DFT results

With SevenNet-0 (machine-learned potential), we obtain for Au2MnBa [P4/mmm] a bulk modulus of 50 GPa.

Calculations on NiFeMn4B4 [C2/m] with revPBE (remark: doubtful) yield a formation energy of -0.35 eV per atom.

With r²SCAN, we obtain for VTiCoO4 [Imma] a magnetic moment of 0.00 μB per atom.

With PBE, we obtain for NbHf4N5 [I4/mmm] a lattice constant a of 3.186 Å, a lattice constant c of 22.65 Å, a density of 12.66 g/cm³, a mean distance to the nearest neighbour of 2.236 Å, a shortest distance from N to its first shell of neighbours of 2.194 Å and a longest distance from N to its first shell of neighbours of 2.289 Å.

Calculations on CoPtO2 [R-3m] ((11-20)-plane biaxial strain: -0.75%) with revPBE (remark: doubtful) yield a density of states within about 0.2 eV of the Fermi level of 0.152 states/eV per atom.

With r²SCAN, we obtain for ordered BiIn0.5Ga0.5O3 [P-6m2] (remark: doubtful: it includes the strain energy of another functional's geometry) a formation energy of -1.48 eV per atom.

With PBEsol, we obtain for AlGa5As5Sb [P3m1] a lattice constant a of 4.046 Å, a lattice constant c of 20.03 Å, a density of 5.099 g/cm³ and a mean distance to the nearest neighbour of 2.471 Å.

Calculations on Li2FeCoP2 [P-4m2] with PBE (remark: doubtful: the average over energy may be far from the value at the Fermi level itself, and can even change the other way) yield a density of states within about 0.2 eV of the Fermi level of 0.236 states/eV per atom.

With LDA, we obtain for 1T-hafnium diselenide [P-3m1] (remark: doubtful: the gap is so narrow that the bands may be crossed or inverted) a calculated band gap of 0.04 eV. Experimentally, HfSe2 (P-3m1) has a band gap of 1.13 eV (1T octahedral layered).

Calculations on molybdenum (Mo) (at 5 gigapascals) with TPSS yield a calculated band gap of 0.00 eV. Experimentally, Mo (Im-3m) at ambient pressure has a band gap of 0 eV (a metal, no gap).

Calculations on Ru3VZr2Si3 [Amm2] (uniaxial [001] strain of +4.5%) with PBEsol yield a calculated band gap of 0.00 eV.

With PW91, we obtain for NiPtFe [P3m1] a magnetic moment of 1.25 μB per atom.

With PBEsol, we obtain for sulphur (S) [Pmma] a density of states within about 0.4 eV of the Fermi level of 0.429 states/eV per atom.

With LDA, we obtain for lithium indium oxide (LiInO2) [P6_3/mmc] a formation energy of -1.93 eV per atom.

With SevenNet-0 (machine-learned potential), we obtain for SnAuAg2 [Fm-3m] a lowest optical phonon at the zone centre (negative if imaginary) of 56.49 cm⁻¹.

With PBE+D3(BJ), we obtain for CdSnO2 [P4mm] (lattice parameters set to SnZnO2 values) an electron effective mass of 0.34 electron masses.

Calculations on InGaYN3 [P3m1] with PBEsol yield a formation energy of -0.53 eV per atom.

With LDA, we obtain for Sc2GaN3 [P3m1] a volume of 13.0 Å³ per atom.

With PW91, we obtain for PbSiGe2 [R3m] a volume of 27.9 Å³ per atom.

With PBE, we obtain for Zr2Fe3Mn3N2 [P-4m2] (remark: doubtful) a formation energy of -0.29 eV per atom.

With r²SCAN, we obtain for fluorite calcium fluoride ((111)-plane biaxial strain: +1%) a hole mass (harmonic mean over directions) of 1.996 m_e, an energy relative to the unstrained cell of 1.122 meV/atom and a mean in-plane stress, positive in tension of 1.340 GPa.

Calculations on orthorhombic iron ditelluride with rev-vdW-DF2 yield a formation energy of -0.22 eV per atom. As measured, it has a formation enthalpy of -17.3 kcal/mol (ε, 298 K).

With HSEsol, we obtain for BaSrTiPbO6 [Pmm2] (+2.4% biaxial strain in the (001) plane, other dimensions held) a calculated band gap of 2.25 eV.

Calculations on TaScLa2O7 [Cmmm] with PET-MAD-S 1.6 (machine-learned potential) yield a volume of 14.2 Å³ per atom.

Calculations on MnFeGe2 [P6/mmm] (-0.5% biaxial strain in the (0001) plane) with PBE yield a density of states within about 0.4 eV of the Fermi level of 0.822 states/eV per atom, a spin polarisation near the Fermi level of -14.16 % and a largest spin moment on one atom of 1.630 μB.

Calculations on half-Heusler FeVSb with PBE+U (remark: without LO-TO splitting) yield a highest zone-center phonon of 269 cm⁻¹.

With PET-OMAD-S (machine-learned potential), we obtain for a sheet of NbTe2 a lowest optical phonon at the zone centre (negative if imaginary) of 95.26 cm⁻¹.

Calculations on Sr3NiFe2O6 [P4/mmm] with PBE yield a calculated band gap of 0.00 eV.

Calculations on tetragonal strontium titanium oxide (+1.5% [110]/[001] shear strain) with PBEsol yield a mean distance to the nearest neighbour of 2.082 Å, a shortest distance from Sr to its first shell of neighbours of 2.604 Å and a longest distance from Sr to its first shell of neighbours of 2.950 Å.

Calculations on Zr2Lu2O7 pyrochlore with r2SCAN+D3(BJ) yield a lowest optical phonon at the zone centre (negative if imaginary) of 26.76 cm⁻¹.

Calculations on ordered PtS1.5Se0.5 [P3m1] (lattice parameters set to Sn2S3Se values) with PBE+D3(BJ) yield a calculated band gap of 0.28 eV.

With MACE-MPA-0 (machine-learned potential), we obtain for barium hexafluorogermanate (BaGeF6) [R-3m] ((0001) plane strained biaxially by +2.4%, remaining dimensions unchanged) a lowest optical phonon at the zone centre (negative if imaginary) of 48.38 cm⁻¹.